| compound | space group | system | expt. | theory | remark | result |
|---|---|---|---|---|---|---|
| SnTiN2 | Ima2 | - | - | PET-OMAD-S (machine-learned potential) | - | shear modulus (Hill average) 40.74 GPa; Young's modulus (Hill average) 107.0 GPa; Poisson's ratio (Hill average) 0.313; longitudinal speed of sound in a polycrystal 5.233 km/s; transverse speed of sound in a polycrystal 2.728 km/s; elastic Debye temperature 370.5 K |
| GeSb2Se2Te2 | I-4m2 | - | - | WC | - | volume 29.1 Å³ per atom |
| ordered Sn0.5Ge0.25Si0.25O2 | C2 | - | - | GGA-PBEsol | doubtful | hole mass (harmonic mean over directions) 6.103 m_e |
| cubic perovskite CsCdF3 | Pm-3m | +3.6% shear strain between [001] and [110] | - | GGA-PBEsol | - | mean electronic relative permittivity 2.644; long-wavelength refractive index (mean over directions) 1.626 |
| B2 CoAl | - | P = 5 GPa | - | revTPSS | doubtful | mean Fermi velocity 3.025 10⁵ m/s |
| TaNbW2 | F-43m | - | - | PET-OMAD-S (machine-learned potential) | without LO-TO splitting | highest zone-center phonon 228 cm⁻¹ |
| ordered W0.5Mo0.5SeTe | P3m1 | P = 0.5 GPa | - | PBE+D3(BJ) | - | volume 21.6 Å³ per atom |
| ordered MgSn0.5Si0.5P2 | C2 | - | - | GGA-PBE | - | formation energy -0.38 eV per atom |
| TiFe2Co2Ni7 | P-4m2 | - | - | vdW-DF-cx | - | formation energy -0.17 eV per atom |
| B2NP | R3m | - | - | GGA-PBE | - | electron effective mass 0.41 electron masses |
| Cu3Au-type HfIr3 | - | - | - | DFT-LDA | - | lowest optical phonon at the zone centre (negative if imaginary) 138.8 cm⁻¹ |
| Pb3ZrNb2O9 | Cmmm | (001) in-plane biaxial strain of +1.6% | - | PET-OMat-S (machine-learned potential) | - | energy relative to the unstrained cell 7.182 meV/atom; mean in-plane stress, positive in tension 4.890 GPa |
| Ga3PAs2 | Cc | - | - | SevenNet-0 (machine-learned potential) | - | formation energy -0.38 eV per atom |
| PbSi4Ge5 | I-4m2 | - | - | GFN1-xTB (tight binding) | - | elastic constant C33 100.7 GPa; elastic constant C44 36.15 GPa; Poisson's ratio (Hill average) 0.305; longitudinal speed of sound in a polycrystal 4.905 km/s; transverse speed of sound in a polycrystal 2.598 km/s; elastic Debye temperature 296.8 K |
| K4Cl3Br | R-3m | - | - | PBE+D3 | without LO-TO splitting | highest zone-center phonon 182 cm⁻¹ |
| η′-Cu6Sn5 | - | (001) in-plane biaxial strain of -1.5% | unstrained Cu6Sn5 (C2/c): volume 17.78 Å³/atom (diffraction) | MACE-MPA-0 (machine-learned potential) | - | volume 18.0 Å³ per atom |